{"compound": "HfCl4", "space_group": "P2/c", "system": "-2% uniaxial strain along [001]", "method": "GLLB-SC", "theoretical band gap [eV]": 6.41}
{"compound": "monoclinic Cs2Sn2Cl3Br3", "space_group": "Cm", "expt.": "CsSnCl1.5Br1.5 (alloy, Pm-3m): band gap 2.26 eV (diffuse reflectance)", "method": "DFT-HSE06", "theoretical band gap [eV]": 0.38}